Compound, Symmetry, Theory, Remark, Net moment [μB/atom], measured
copper oxysulfate (Cu2O(SO4)), #70, HSE06, -, 0.00, "CuS0.5O2.5 (alloy, C2/m): saturation moment per atom = 0.0575 μB (along b, 1.5 K, neutron diffraction)"
FeSr2TeO6, #14, r²SCAN+U, -, 0.00, -
EuOHBr2, #59, r2SCAN, the magnetic order is undecided, 1.20, -
CuFe2VS4, P-42m, r2SCAN, -, 0.00, -
ordered RbNa0.5Li0.5Te, #49, r²SCAN+rVV10, -, 0.00, -
W2MnO4, #141, r²SCAN+U, -, 0.00, -
Sr2Lu4Hg3O11, R-3m, r2SCAN, -, 0.00, -
HgCuSeBr, #51, r²SCAN+D4, -, 0.00, -
ScY2As2, #127, r2SCAN, -, 0.15, -
As4S4·2H2O, #1, r²SCAN+D4, -, 0.00, -
cubic double perovskite InKCs2Cl6, -, r²SCAN+rVV10, -, 0.00, -
Ni2Mn3Sb2, #115, r2SCAN, -, 0.71, -
Ni3FeNdB, #65, r2SCAN, 4f moments left out, 0.00, -
GaCrW4B2, #140, r2SCAN, -, 0.00, -
barium sulfite (BaSO3), #11, PBE, -, 0.00, -
FeMn4Sb5, #12, r2SCAN, -, 1.72, -
NaHF5B, #7, r2SCAN, -, 0.00, -
Zr3N3IF3, #2, r²SCAN+rVV10, -, 0.00, -
RuFeRa3O7, #107, r2SCAN, the magnetic order is undecided, 0.00, -
TcCoCl6, #85, r²SCAN+U, -, 0.00, -
CuK2F5, #123, r2SCAN, -, 0.00, -
magnesium cyanamide (MgCN2), #62, r2SCAN, -, 0.00, -
Co2NbTi, #225, r2SCAN, -, 0.74, -
Tl10Cd2Cs3, #107, r2SCAN, -, 0.00, -